compound; space group; system; method; remark; net magnetic moment μ [Bohr magnetons per atom]; measured
CrNiSe2; P-3m1; at 7.5 GPa; DFT-PBE; -; 0.56; -
MgFeO3; R-3; -; r2SCAN+rVV10; -; 0.40; -
Ba2MnO3; C2/c; -; PBE+U; -; 0.00; -
Ba3Mn2O8; R-3m; +1.5% uniaxial strain along [0001]; r2SCAN+rVV10; -; 0.31; -
FePtPd₂; Fm3̄m; -; WC; -; 0.96; -
Co₅Ge₂Si₃; C2/m; (001)-plane biaxial strain: +1.5%; DFT-r2SCAN; -; 0.28; -
L12 Ni₃Au; -; -; revPBE; doubtful; 0.37; Ni0.75Au0.25 (alloy, Fm-3m): saturation moment per atom 0.32 μB (quenched solid solution, from saturation magnetisation extrapolated to 0 K)
RbCo₂Ta₃O₁₀; P4/mmm; -; DFT-r2SCAN; -; 0.38; -
HfVO4; Pc; -; revTPSS; -; 0.17; -
cubic perovskite KNiF3; Pm-3m; -; LDA+U; not the ground state; 0.40; -
MnPdTe₂; P3̄m1; -1.5% uniaxial strain parallel to [0001]; DFT-PBE; -; 0.87; -
Fe2O3; R-3c; -; DFT-PBEsol; -; 0.40; Fe2O3 (γ, spinel with vacant octahedral sites, Fd-3m): saturation moment per atom 0.495 μB (per Fe8/3O4 formula unit)
FeCl2; R-3m; +1.5% biaxial strain in the (0001) plane; DFT-PBEsol; -; 1.33; unstrained FeCl2 (R-3m): saturation moment per atom 1.467 μB (single crystal, in a saturating field, 4.2 K, saturation magnetisation above the metamagnetic transition)
Ni4N; Pm-3m; +0.5% biaxial strain in the (110) plane; DFT (LDA); -; 0.22; -
CuMnSb; I4̄m2; +1% uniaxial strain parallel to [001]; DFT-PBE; -; 0.00; -
Fe2Zn4GeSi; P-3m1; -; DFT-PBE; -; 0.08; -
Zn₂BiVO₆; P1̄; -; DFT-r2SCAN; -; 0.00; -
Nb₂ZrTiO₈; Pmm2; -; RPBE+U; -; 0.07; -
CoSe; P6₃/mmc; in the TiSe lattice; DFT-PBE; -; 0.46; -
CrAu₄; I4/m; ferromagnetically ordered; DFT-PBE; -; 0.76; -
BaSrMn₂O₅; Pmc2₁; ferromagnetically ordered; TPSS; -; 0.89; -
Fe₆GeSi; P4/mmm; under biaxial strain of +2% in the (001) plane, other dimensions fixed; DFT-PBE; -; 1.61; -
L10 CoPt; -; -; WC; -; 1.09; net moment 1.2 μB/atom
Ni₂P₂S₃Se₃; R3; -; DFT (LDA); -; 0.00; -